Simulation summary

When La4Cu6MnS10 (space group P-1) (r2SCAN-optimized structure) is calculated with PBEsol+DMFT at 600 K, paramagnetic, the calculated electronic band gap is 1.70 eV.
When K2CuNbS4 (space group Fddd) is calculated with rVV10, the calculated electronic band gap is 1.93 eV.
We ran HSE06 on Bi2Fe4O9 (space group Pbam) (on the r2SCAN+U structure) and found that its calculated electronic band gap is 3.59 eV. In experiments on it, the optical gap is 2.13 eV (mullite-type, powder, direct transition, calcined above 873 K, diffuse reflectance).
We ran HSE06+D3 on Ba2ZnV2O8 (space group P21/c) and found that its calculated electronic band gap is 5.29 eV.
When yttrium platinum antimonide (space group F-43m) is calculated with revPBE+D3, the calculated electronic band gap is 0.52 eV. In experiments on it, the band gap is 0.16 eV (high-temperature resistivity).
We ran HSE06 on Ba2GdInSe5 (space group Cmc21) (geometry: r2SCAN-rVV10) and found that its calculated electronic band gap is 2.01 eV. In the lab, it shows a band gap of 2.24 eV (diffuse reflectance).
When Cs2Hg6S7 (space group P42nm) (on the r2SCAN+rVV10 structure) is calculated with GLLB-SC, the calculated electronic band gap is 1.57 eV. In experiments on it, the band gap is 1.63 eV (tetragonal).
When double perovskite lanthanum magnesium titanate is calculated with PBE0, the calculated electronic band gap is 5.77 eV.